First-principles data

When HgIn2PbBr4 (C2/m) is calculated with GGA-PBEsol, the formation energy per atom is -0.73 eV/atom.
We ran optB86b-vdW on Co4N (Pm-3m) and found that its average DOS within approximately ±0.4 eV of the Fermi level is 1.253 states/eV per atom, its spin polarization around the Fermi energy is -68.44 % and its highest spin magnetic moment among all atomic sites is 1.882 μ_B. Experiment gives Co4N (Pm-3m) an ordered moment of 1.48 μB (film, for Co, 300 K, XMCD).
We ran r²SCAN+SOC on the (110) surface of W4Mo5 (I4/mmm) (20.0 Å film) and found that its workfunction is 4.66 eV.
When the (11-20) surface of InAl4P4As (R3m) (4.0 Å thick film) is calculated with HLE16, the calculated energy gap is 2.83 eV.
When CsLuTe2 (P63/mmc) is calculated with PET-OMat-S (machine-learned potential) (remark: without LO-TO splitting), the highest Γ-point phonon frequency is 148 1/cm.
When the (110) surface of Sc2ZnAl (P4/mmm) (9.3 Å film) is calculated with WC (remark: doubtful: it includes the strain energy of another functional's geometry), the surface energy is 1.48 J/m2.
We ran r²SCAN+D3(BJ) on a 2D slab of niobium tetrafluoride (NbF4) (I4/mmm) (N = 3 layers) (remark: doubtful: the average over energy may be far from the value at the Fermi level itself, and can even change the other way) and found that its average DOS within approximately ±0.2 eV of the Fermi level is 0.368 states/eV per atom.
We ran PBEsol+DMFT on a 2D slab of CoTeBr (Pmmn) (N = 2 layers) and found that its largest persistent d-electron local moment in the paramagnet is 0.225 μ_B, its max. d-shell μ_inst is 1.374 μ_B and its quasiparticle mass enhancement 1/Z is 1.671.
We ran GFN1-xTB (tight binding) on the N_Se defect (6-fold site) in Ti3Se4 (P63/m) (6.25% N-doped) and found that its average DOS within approximately ±0.4 eV of the Fermi level is 2.613 states/eV per atom.
When V2WGe6 (C222) is calculated with HSE06 hybrid DFT, the formation energy per atom is -0.09 eV/atom.
When the neutral V_Pt defect (5-fold site) in Ca2Pt3InAl4 (P-4m2) (30 atoms/cell) is calculated with HSE06 hybrid DFT, the average DOS within approximately ±0.4 eV of the Fermi level is 0.401 states/eV per atom.
We ran PET-OMat-S (machine-learned potential) on the Pb_Pd defect in L12 FePd3 (1 out of 24) and found that its ΔE_sub is 0.40 eV.
We ran GGA-PBEsol on the (0001) surface of holmium oxyfluoride (HoOF) (R-3m) (6.3 Å thick film) and found that its average nearest-neighbor distance is 2.275 Å, its slab thickness between the outermost nuclei is 4.535 Å and its minimum nearest-neighbour distance is 2.254 Å.
When titanium aluminide (TiAl) (I41/amd) is calculated with r2SCAN meta-GGA, the average DOS within approximately ±0.2 eV of the Fermi level is 0.504 states/eV per atom and the average electron speed at the Fermi level is 3.008 10⁵ m/s.
We ran HSE06 hybrid DFT on the (0001) surface of hexagonal YH3O3 (3.5 Å thick film) and found that its surface energy is 0.14 J/m2.
We ran HSE06 hybrid DFT on the Si_Al defect (site 2 of 2) in In3Al2Sb5 (R3m) (1 out of 8) and found that its calculated occupied-unoccupied gap is 0.000 eV.
When AlB2P3 (P3m1) is calculated with GGA-PBEsol, the average DOS within approximately ±0.4 eV of the Fermi level is 0.114 states/eV per atom.
When the (010) surface of Pt6Cu5Al (Cmmm) (11.7 Å thick film) is calculated with r2SCAN meta-GGA, the surface energy is 1.95 J/m2.
When the (100) surface of CsAgCl2 (P4/nmm) (7.4 Å thick film) is calculated with HSE06 hybrid DFT, the surface energy is 0.16 J/m2.
We ran SG4 on the neutral Pt_Se defect (next to 2 Pt and 1 Te) in a sheet of PtTeSe4 (36 atoms/cell) and found that its calculated width of the largest electronic gap close to E_F is 0.432 eV and its calculated occupied-unoccupied gap is 0.432 eV.
When Ba2As5P (Cm) is calculated with GGA-PBEsol, the calculated energy gap is 0.18 eV.
We ran r2SCAN meta-GGA on LaPd3Sn (Imma) and found that its formation energy per atom is -0.72 eV/atom.
When the (001) surface of chromium(II) bromide (CrBr2) (P42/mnm) (3.7 Å thick film) is calculated with GW (G₀W₀@r²SCAN), the calculated energy gap is 2.92 eV.
When the neutral B_i defect in YPd2Sb (P63/mmc) (32 atoms/cell) is calculated with EV93, the average DOS within approximately ±0.4 eV of the Fermi level is 0.510 states/eV per atom.